HfZr2Ti2N5 (I4/mmm), +2.4% isotropic strain within the (110) plane; SevenNet-0 (machine-learned potential); cell volume per atom: 11.6 A^3/atom
Ta3TiB4 (Pm-3m); PBE; cell volume per atom: 12.0 A^3/atom
10H-ZnS (P63mc), +1.5% uniaxial strain parallel to [11-20]; PET-OMat-S (machine-learned potential); cell volume per atom: 20.3 A^3/atom; vs measured: unstrained ZnS (10-layer polytype, P63mc): volume 19.76 Å³/atom (diffraction)
Nb2Mo5 (Fmmm), -2% uniaxial strain parallel to [100]; PBEsol; cell volume per atom: 15.7 A^3/atom
NbCrSe2 (P-6m2), -2% isotropic strain within the (10-10) plane; MACE-MPA-0 (machine-learned potential) (remark: not the ground state); cell volume per atom: 21.8 A^3/atom
In5BN4P2 (P3m1), +2% isotropic strain within the (0001) plane; SevenNet-0+D3(BJ) (machine-learned potential); cell volume per atom: 16.9 A^3/atom
TaNb2CN2 (P-6m2), +3% isotropic strain within the (0001) plane; PET-MAD-S 1.6 (machine-learned potential); cell volume per atom: 11.7 A^3/atom
SrC2N2Se2 (C2/c); PBEsol; cell volume per atom: 20.0 A^3/atom
Ni3Zn3GaSb (Amm2), at 4 GPa; LDA; cell volume per atom: 12.8 A^3/atom
PbGe11 (P3m1); PBEsol; cell volume per atom: 25.2 A^3/atom
B6N5P (R3); PBEsol; cell volume per atom: 6.8 A^3/atom
GaSc3N4 (Cm); PBE; cell volume per atom: 13.2 A^3/atom
Bi2FeAlO6 (R3), +2.25% uniaxial strain along [0001]; PBEsol (remark: not the ground state); cell volume per atom: 11.9 A^3/atom
Cd4SnSiO8 (I-4), +1.5% uniaxial strain along [001]; PBEsol; cell volume per atom: 14.5 A^3/atom
AgNi5Sn2 (Pm); LDA; cell volume per atom: 12.9 A^3/atom
InS (P63/mmc); PBE+D3(BJ); cell volume per atom: 26.4 A^3/atom; vs measured: InS (Pnnm): volume 23.29 Å³/atom (diffraction)
cubic elpasolite Rb2KVF6; PBEsol; cell volume per atom: 17.3 A^3/atom; vs measured: volume 17.36 Å³/atom (diffraction)
NbMoGa10 (R-3); PBEsol; cell volume per atom: 15.9 A^3/atom
EuNiAs (P63/mmc); PBE+U; cell volume per atom: 21.2 A^3/atom
Sn3Ge2 (P4/mbm), +0.5% uniaxial strain parallel to [110]; r2SCAN; cell volume per atom: 24.0 A^3/atom
La3Au4 (R-3); PBEsol; cell volume per atom: 24.7 A^3/atom
Sn3SiGe4 (P-43m), -1.2% isotropic strain within the (001) plane; MACE-MPA-0 (machine-learned potential); cell volume per atom: 26.6 A^3/atom
TaW6Mo (P2/m), -2% isotropic strain within the (001) plane; EAM (force field); cell volume per atom: 15.7 A^3/atom
Rb2Cs2PCl (R-3m); PBE+D3(BJ); cell volume per atom: 45.4 A^3/atom